[r2SCAN+rVV10] SnSb2Te4 in No. 166, +0.75% strain applied along the [1-100] axis: unit-cell parameter c = 41.94 Å, theoretical density = 6.319 g cm⁻³, mean nearest-neighbour (NN) spacing = 3.063 Å, smallest first-neighbour distance of antimony = 3.008 Å, maximum first-shell Sb–neighbour separation r_max = 3.193 Å, average transverse strain = -0.243 % [lab value: unstrained SnSb2Te4 (trigonal, R-3m): a = 4.298, c = 41.57 Å, density 6.493 g/cm³ (calculated from lattice parameters)]
[HSE06] CsNa2AsO4 in No. 121 (remark: doubtful: two programs disagree under PBEsol): unit-cell parameter c = 7.859 Å
[HSE06+D3] C3H12AlN in R3m, +3.6% biaxial strain in the (11-20) plane: unit-cell parameter c = 6.791 Å, theoretical density = 0.901 g cm⁻³, mean nearest-neighbour (NN) spacing = 1.234 Å, smallest first-neighbour distance of carbon = 1.090 Å, maximum first-shell C–neighbour separation r_max = 1.093 Å, lattice strain Δd/d0 of the (11-20) planes = -3.698 %
[r2SCAN+D3(BJ)] ZrN2O6F2 in P-3m1 (remark: doubtful): unit-cell parameter c = 5.708 Å
[r²SCAN] Cr4Ru in No. 87, -1% equibiaxial strain in (100): unit-cell parameter c = 2.819 Å, theoretical density = 8.814 g cm⁻³, mean nearest-neighbour (NN) spacing = 2.431 Å, smallest first-neighbour distance of ruthenium = 2.536 Å, maximum first-shell Ru–neighbour separation r_max = 2.819 Å, lattice strain Δd/d0 of the (100) planes = 0.984 %
[r²SCAN] Ta2Si in No. 140, -0.8% strain applied along the [100] axis: unit-cell parameter c = 5.055 Å, theoretical density = 13.52 g cm⁻³, mean nearest-neighbour (NN) spacing = 2.593 Å, smallest first-neighbour distance of tantalum = 2.626 Å, maximum first-shell Ta–neighbour separation r_max = 3.275 Å, average transverse strain = 0.265 % [lab value: unstrained Ta2Si (C16, I4/mcm): density 13.5 g/cm³; unstrained Ta2Si (CuAl2 type, I4/mcm): a = 6.157, c = 5.04 Å]
[HSE06] RbK2Cu3P2 in No. 166, +0.75% strain applied along the [11-20] axis: unit-cell parameter c = 20.08 Å, theoretical density = 3.522 g cm⁻³, mean nearest-neighbour (NN) spacing = 2.703 Å, smallest first-neighbour distance of copper = 2.252 Å, maximum first-shell Cu–neighbour separation r_max = 2.253 Å, average transverse strain = -0.221 %
[r²SCAN] Co3Pt5 in No. 65, magnetic ordering: ferromagnetic: unit-cell parameter c = 3.811 Å, theoretical density = 17.12 g cm⁻³, mean nearest-neighbour (NN) spacing = 2.654 Å
[r2SCAN+D3(BJ)] Sb2Te3 in No. 166, +1.5% equibiaxial strain in (10-10): unit-cell parameter c = 59.79 Å, theoretical density = 6.510 g cm⁻³, mean nearest-neighbour (NN) spacing = 3.008 Å, smallest first-neighbour distance of antimony = 2.959 Å, maximum first-shell Sb–neighbour separation r_max = 3.215 Å, lattice strain Δd/d0 of the (10-10) planes = -1.332 % [lab value: unstrained Sb2Te3 (tetradymite, R-3m): density 6.44 g/cm³]
[r²SCAN] Ti4Ru5Al in P4/mmm, +1.2% uniaxial strain along [100]: unit-cell parameter c = 15.17 Å, theoretical density = 8.384 g cm⁻³, mean nearest-neighbour (NN) spacing = 2.629 Å, smallest first-neighbour distance of ruthenium = 2.607 Å, maximum first-shell Ru–neighbour separation r_max = 2.701 Å, average transverse strain = -0.250 %
[rev-vdW-DF2] NaPb2F5 in I4/mmm (remark: doubtful): unit-cell parameter c = 13.41 Å
[PBEsol] KSmO2 in No. 166, +0.75% strain applied along the [11-20] axis: unit-cell parameter c = 18.38 Å, theoretical density = 5.528 g cm⁻³, mean nearest-neighbour (NN) spacing = 2.453 Å, smallest first-neighbour distance of potassium = 2.791 Å, maximum first-shell K–neighbour separation r_max = 2.803 Å, average transverse strain = -0.185 % [lab value: unstrained KSmO2 (α-NaFeO2 type, R-3m): a = 3.55, c = 18.55 Å (X-ray powder diffraction), density 5.43 g/cm³ (powder, directly measured, not X-ray density)]
[r²SCAN] RuAl2 in No. 139, -1.5% equibiaxial strain in (100): unit-cell parameter c = 8.312 Å, theoretical density = 6.383 g cm⁻³, mean nearest-neighbour (NN) spacing = 2.575 Å, smallest first-neighbour distance of ruthenium = 2.575 Å, maximum first-shell Ru–neighbour separation r_max = 3.156 Å, lattice strain Δd/d0 of the (100) planes = 1.109 % [lab value: unstrained RuAl2 (Fddd): density 6.206 g/cm³ (X-ray)]
[r²SCAN] La3TiSb5 in No. 193, -2% strain applied along the [11-20] axis: unit-cell parameter c = 6.340 Å, theoretical density = 7.100 g cm⁻³, mean nearest-neighbour (NN) spacing = 3.037 Å, smallest first-neighbour distance of antimony = 2.840 Å, maximum first-shell Sb–neighbour separation r_max = 3.577 Å [lab value: unstrained La3TiSb5 (P63/mcm): c = 6.278 Å (295 K, powder X-ray diffraction)]
[r²SCAN] Ni6CuAgGa4 in I4/mmm, +2% biaxial strain in the (100) plane: unit-cell parameter c = 18.30 Å, theoretical density = 9.006 g cm⁻³, mean nearest-neighbour (NN) spacing = 2.450 Å, smallest first-neighbour distance of silver = 2.603 Å, maximum first-shell Ag–neighbour separation r_max = 3.073 Å, lattice strain Δd/d0 of the (100) planes = -1.765 %
[r2SCAN+D3(BJ)] 1T-SiTe2 in P-3m1 (remark: doubtful: two programs disagree under rev-vdW-DF2): unit-cell parameter c = 6.734 Å